Within WC, MgTiZnGa (Pmmm) is found to have a density of states within about 0.2 eV of the Fermi level of 0.464 states/eV per atom and a mean Fermi velocity of 4.274 10⁵ m/s.
tetragonal Zr2ZnIn (I4/mmm) was studied in DFT-LDA, where its volume equals 19.0 Å³/atom.
Within AM05, tetragonal Pb2Fe2OS2F2 (I4/mmm) (pressurized to 2 GPa) is found to have a density of states within about 0.2 eV of the Fermi level of 0.487 states/eV per atom, a spin polarisation near the Fermi level of -50.34 % and a largest spin moment on one atom of 3.296 μB.
Within PET-MAD-S 1.6 (machine-learned potential), Ga5N2As3 (Imm2) is found to have a volume of 17.5 Å³/atom.
tetragonal ScMgPd6 (P4/mmm) was studied in SCAN, where its density of states within about 0.2 eV of the Fermi level equals 0.907 states/eV per atom.
hexagonal NiSn (P63/mmc) was studied in HSE06 hybrid DFT, where its volume equals 16.9 Å³/atom. Experiment gives it a volume of 18.18 Å³/atom (diffraction).
tetragonal Sc3Pd2Ni (P4/mmm) (-3% uniaxial strain parallel to [110]) was studied in MACE-MPA-0 (machine-learned potential) (remark: without LO-TO splitting), where its highest zone-center phonon equals 212 cm-1.
Within TPSS, monoclinic CoNiAl2 (Cm) (remark: doubtful: it includes the strain energy of another functional's geometry) is found to have a formation energy of -0.50 eV/atom.
monoclinic Hg6SeSTe4 (C2) was studied in DFT-LDA (remark: doubtful: it relaxed to a cell whose proportions differ from the given one's by over 8%), where its formation energy equals -0.19 eV/atom.
rhombohedral CdCu3O4 (R3m) was studied in DFT-LDA, where its density of states within about 0.2 eV of the Fermi level equals 0.931 states/eV per atom.
Within DFT (PBEsol), monoclinic ordered Ba1.5Sr0.5Ag2Se3 (Cm) (biaxially strained by -1.5% in the (100) plane) is found to have a lowest optical phonon at the zone centre (negative if imaginary) of 40.05 cm⁻¹.
Within r2SCAN meta-GGA, orthorhombic LaYPdCu (Amm2) is found to have a formation energy of -0.53 eV/atom.